Computed values

crystal; symmetry; case; theory; remark; result; observed
Pb₂Tb₂O₇ (lead terbium oxide); #227; (110) surface; band alignment in G0W0 (on r2SCAN's bands); 4f levels left out; "ionisation energy of the most stable surface (G₀W₀) 6.94 eV; electron affinity χ at the G_0W_0 level 4.44 eV"; -
monoclinic Bi₂Te₂O₅(TeO₃)₂; -; -; HSE06 hybrid DFT; -; formation energy from the elements -1.03 eV atom⁻¹; -
Th₂Ge (thorium germanide); #140; (112) surface; r2SCAN meta-GGA; -; work function 3.13 eV; -
MgGeP2; I-42d; -; r2SCAN meta-GGA; -; formation energy from the elements -0.40 eV atom⁻¹; -
Pr3Ag4Sn4; Immm; -; r2SCAN meta-GGA; -; volume 24.7 Å^3/atom; -
Sc6Ni16Ge7; Fm-3m; -; r2SCAN, from the Fermi surface; -; average plasma frequency 2.84 eV; -
BaCoO2; P3121; -; HSE06 hybrid DFT; -; formation energy from the elements -2.08 eV atom⁻¹; -
AuAl₃₅N₃₆ (gold aluminum nitride); #156; -; r2SCAN meta-GGA; -; "density ρ 3.60 g/cm^3; energy above the convex hull of competing phases 76 meV per atom; atomisation energy per atom 5.70 eV atom⁻¹; density of states at the Fermi level 0.05 per eV per atom"; -
La-Zn compound LaZn₄; #139; -; r2SCAN+rVV10; -; magnetic moment per atom 0.00 μB/atom; -
Y2Cu2Zn; Immm; (001) surface; r2SCAN meta-GGA; -; work function 2.52 eV; -
ZrMn2; R-3m; -; r2SCAN meta-GGA; -; "shear modulus 79 GPa; Young's modulus 175 GPa"; -
Gd-Ni compound GdNi; #63; (010) surface; r2SCAN meta-GGA; -; work function 2.71 eV; -
ordered Hf₀.₈₇₅Zr₀.₁₂₅O₂; #2; Cr incorporated on the Zr sublattice; the study of a defect in HSE06 (with r2SCAN's lattice and size correction); -; "HSE06 donor charge transition level below the conduction band minimum 4.88 eV; EA − E_VBM of the defect (HSE06) 1.46 eV; min(ET − EV, EC − ET) for the deepest defect level in HSE06 1.46 eV"; -
Ca-Pd-In compound Ca₂Pd₂In; #15; -; r2SCAN meta-GGA; -; mean E_vac for a set of vacancies 1.44 eV; -
ScPtSi2; Pnma; (101) surface; r2SCAN meta-GGA; -; work function 4.21 eV; -
Ag16 Al8 Ga7 Lu1 S32; #82; -; r2SCANh; -; formation energy from the elements -0.85 eV atom⁻¹; -
ZrTiInN (zirconium titanium indium nitride); #164; -; r2SCAN meta-GGA; -; volume 15.9 Å^3/atom; -
Nd₄AlSe₃ (neodymium aluminum selenide); #139; -; r2SCAN+rVV10; 94% if the elements aren't told apart; dominant facet family's share of the equilibrium crystal shape (ECS) area 62 %; -
Th-Au-Hg compound Th₂Au₂Hg; #127; -; r2SCAN meta-GGA; -; "density ρ 13.81 g/cm^3; energy above the convex hull of competing phases -17 meV per atom; atomisation energy per atom 4.46 eV atom⁻¹; density of states at the Fermi level 0.68 per eV per atom"; -
V₃Si (vanadium silicide); #86; (130) surface; r2SCAN meta-GGA; -; surface formation energy 2.41 J m⁻²; -
AgMnBr₄ (silver manganese bromide); #14; -; r2SCAN+rVV10; -; formation energy from the elements -0.76 eV atom⁻¹; -
V-Cu compound VCu₂; #67; -; r2SCAN meta-GGA; -; "density ρ 8.18 g/cm^3; energy above the convex hull of competing phases 10 meV per atom; atomisation energy per atom 4.14 eV atom⁻¹; density of states at the Fermi level 0.43 per eV per atom"; -
epsilon carbide (Fe₃C); -; -; r2SCAN meta-GGA; -; magnetic moment per atom 1.75 μB/atom; Fe3C (cementite, Pnma): saturation moment per atom = 1.2 μB (291 K, average per Fe atom at 18 C)
KTbSe₄ (potassium terbium selenide); #125; (001) surface; band alignment in G0W0 (on r2SCAN's bands); 4f levels left out; "ionisation energy of the most stable surface (G₀W₀) 2.19 eV; electron affinity χ at the G_0W_0 level 0.43 eV"; -
ordered AlSb₀.₇₅As₀.₂₅; #121; -; r2SCAN+rVV10; -; "shear modulus 35 GPa; Young's modulus 88 GPa"; -
Sr-Pt-Zn compound Sr₃Pt₃Zn₂; #63; neutral missing Zn atom, Zn-rich; r2SCAN meta-GGA; -; E_f 1.24 eV; -
Lu2SiO5; P21/c; -; HSE06 hybrid DFT; -; theoretical direct gap Eg^dir 6.71 eV; Lu2SiO5 (C2/c): optical gap = 6.6 eV (8 K)
PbCd12Zn3Se16; I-43m; -; r2SCAN+rVV10; -; magnetic moment per atom 0.00 μB/atom; -
Heusler Rh₂CuSn(111) slab; -; -; r2SCAN meta-GGA; -; work function 4.53 eV; -
Ag2 Cd1 Ge1 S3 Se1; #8; -; r2SCAN meta-GGA; -; formation energy from the elements -0.42 eV atom⁻¹; -
C7 Ge1 S8 Y16; #2; -; HSE06 hybrid DFT; -; theoretical band gap 0.13 eV; -
NaSr7Rh8Te8O48; C2; -; r2SCAN meta-GGA; -; volume 14.0 Å^3/atom; -